{"formula": "Pr3BiO6", "sg": "Ia-3", "case": "(110) surface", "xc": "r2SCAN", "specific surface energy [J/m2]": 0.9}
{"formula": "Ag2MoBr6", "sg": "R-3", "xc": "HSE06", "computed band gap [eV]": 0.3}
{"formula": "monoclinic PdSi₁₅C₁₆", "sg": "Cm, No. 8", "xc": "r2SCAN", "maximum local magnetic moment [μ_B]": 0.40, "μ_0M_s [T]": 0.00, "lowest energy among non-FM spin configurations, referenced to FM [meV per magnetic atom]": -17}
{"formula": "cubic GaY₃C", "sg": "Pm-3m, No. 221", "case": "element: H", "xc": "r2SCAN+rVV10", "average binding energy of interstitial H [eV]": 0.33, "volume increase of the H-filled structure relative to the unfilled host [%]": -0.3, "incorporated H content x (atoms/f.u.)": 1}
{"formula": "beta-indium monoselenide", "experiment": "band gap = 1.34 eV (single crystal, 17 K, optical absorption edge)", "xc": "an optimally tuned hybrid with spin-orbit coupling", "computed band gap [eV]": 1.5}
{"formula": "monoclinic Al₂Cu₂TeSe₃ (101) surface", "sg": "C2, No. 5", "xc": "r2SCAN+rVV10", "specific surface energy [J/m2]": 0.6}
{"formula": "rhombohedral La₆SbBr₈", "sg": "R-3, No. 148", "xc": "r2SCAN+rVV10", "volumetric mass density [g/cm3]": 5.42, "signed distance to the hull of all other phases (positive above) [meV/atom]": 59, "cohesion energy [eV/atom]": 4.48, "DOS at the Fermi level [per eV per atom]": 0.47}
{"formula": "tetragonal In₄GeSb₂Te", "sg": "I-4, No. 82", "xc": "r2SCAN", "atomic volume [Å³ per atom]": 34}
{"formula": "monoclinic Y₆C₂N", "sg": "C2/m, No. 12", "case": "face: (-1 1 2)", "xc": "r2SCAN", "surface energy of the most stable (−112) termination [J/m2]": 0.98, "(−112) work function for the energetically most favorable termination [eV]": 2.70}
{"formula": "monoclinic RhSe₂Cl₇", "sg": "P2₁/c, No. 14", "xc": "r2SCAN+rVV10", "formation energy per atom [eV/atom]": -0.6}
{"formula": "triclinic AlInCu₂SeS₃", "sg": "P1, No. 1", "xc": "r2SCAN", "clamped-ion permittivity ε∞ computed with the r2SCAN functional": 7.28}
{"formula": "orthorhombic MgSbF₅", "sg": "Cmcm, No. 63", "xc": "r2SCAN+rVV10", "atomic volume [Å³ per atom]": 13}